Calculated properties

| compound | symmetry | case | method | remark | result | experimental value |
|---|---|---|---|---|---|---|
| LiTiPb2O6 | R3, no. 146 | - | PBEsol | - | energy of formation -1.76 eV per atom | - |
| Nb4N5 | I4/m, no. 87 | - | r²SCAN | - | energy of formation -1.29 eV per atom | - |
| CoNiInSb | Pmma, no. 51 | (100) plane strained biaxially by +3%, remaining dimensions unchanged | LDA | - | density of states within about 0.2 eV of the Fermi level 0.811 states/eV per atom; spin polarisation near the Fermi level -39.99 %; largest spin moment on one atom 0.650 μB; energy relative to the unstrained cell 22.08 meV/atom; mean in-plane stress, positive in tension 6.874 GPa | - |
| Rb2SiSb2 | Ibam | +0.5% biaxial strain in the (010) plane | MACE-MPA-0 (machine-learned potential) | - | energy relative to the unstrained cell 0.240 meV/atom; mean in-plane stress, positive in tension 0.190 GPa | - |
| IrRh6In | P4/mmm | - | r²SCAN+SOC | - | volume 14.5 Å³ per atom | - |
| GaAlNSb | P2/m, no. 10 | - | LAK | doubtful: it includes the strain energy of another functional's geometry | energy of formation -0.13 eV per atom | - |
| vacancy-ordered double perovskite Cs2PtCl6 | - | +1.6% strain applied along the [110] axis | PBEsol | - | volume 29.7 Å³ per atom | unstrained Cs2PtCl6 (Fm-3m): volume 29.35 Å³/atom (diffraction) |
| Cd2Zn2SeTe3 | P-4m2, no. 115 | - | HSE06 | - | calculated band gap 1.65 eV | - |
| ScInTeS5 | P1, no. 1 | - | PBEsol | - | hole mass (harmonic mean over directions) 1.488 m_e | - |
| C22H12S4 | P-1, no. 2 | at 4 GPa | r²SCAN+rVV10 | - | volume 9.2 Å³ per atom | C22H12S4 (P-1) at ambient pressure: volume 10.92 Å³/atom (93 K, diffraction) |
| TaTiS2Se2 | - | nanosheet | PBEsol | - | mean distance to the nearest neighbour 2.475 Å; height between the outermost atoms 3.180 Å; lattice constant a 3.354 Å; lattice constant b 5.816 Å; mean distance from the Ti site to its 6 nearest neighbours 2.501 Å | - |
| LiMnO4 | Cmcm, no. 63 | - | HSE06 | - | energy of formation -1.01 eV per atom | - |